Computed values

When NbBr5 (P-1) is measured, the volume is 30.28 Å³/atom (215 K, diffraction).
Q: What does PBE0 give for NbBr5 (space group P-1, triclinic)?
A: The volume is 40 Å³ per atom.

In experiments on MgCO3 (R-3c), the volume is 9.31 Å³/atom (diffraction).
Q: What does LAK give for magnesite (MgCO3) (space group R-3c)?
A: The volume is 9 Å³ per atom.

Measurements on SnPt (P63/mmc) find a volume of 19.81 Å³/atom (diffraction).
Q: What does SCAN give for niggliite (SnPt)?
A: The volume is 20 Å³ per atom.

Task: estimate the optB86b-vdW result for hcp Y (space group P63/mmc).
Answer: spin moment of Y 0.00 μB

In experiments on Cd3P2 (P42/nmc), the formation enthalpy is -24 kcal/mol.
Q: What does DFT-LDA give for alpha-Cd3P2 (space group P42/nmc)?
A: The formation energy is 0.0 eV per atom.

In experiments on NaH3Se2O6 (P21/c), the optical gap is 4.9 eV (single crystal, 298 K, approximate value, optical absorption edge).
Q: What does r2SCAN0 give for NaH3Se2O6 (space group P21/c) (on the r2SCAN structure)?
A: The calculated least direct gap is 6.98 eV.

Task: estimate the SCAN result for spinel Cr2ZnS4 (remark: without LO-TO splitting).
Answer: highest zone-center phonon frequency 391 cm⁻¹

Task: estimate the HSE06+D3 result for β-pyrochlore Os2KO6.
Answer: formation energy -1.1 eV per atom

Experiment gives CdS (P63mc) a volume of 25.12 Å³/atom (diffraction).
Task: estimate the PBE+D3 result for hexagonal CdS.
Answer: volume 25 Å³ per atom

In experiments on Zr (P63/mmc), the shear modulus is 36.4 GPa (α, hcp), the Young's modulus is 94 GPa (commercially pure), the Poisson's ratio is 0.33 (hcp, polycrystal, 97.6% purity, textured), the C11 is 143.5 GPa (α, single crystal), the C12 is 72.8 GPa (single crystal, ultrasonic) and the C13 is 65.3 GPa (single crystal, 298 K).
Q: What does r2SCAN+rVV10 give for α-Zr?
A: The isotropic shear modulus is 41.3 GPa, the isotropic Young's modulus is 108 GPa, the isotropic Poisson's ratio is 0.313, the elastic constant C11 is 156 GPa, the elastic constant C12 is 64.5 GPa and the elastic constant C13 is 64.8 GPa.

Task: estimate the r2SCAN meta-GGA result for PbBrF (space group P4/nmm).
Answer: bulk modulus 39 GPa

Q: What does revPBE give for spinel Cr2CdSe4 (space group Fd-3m, cubic)?
A: The spin moment of Cr is 2.91 μB.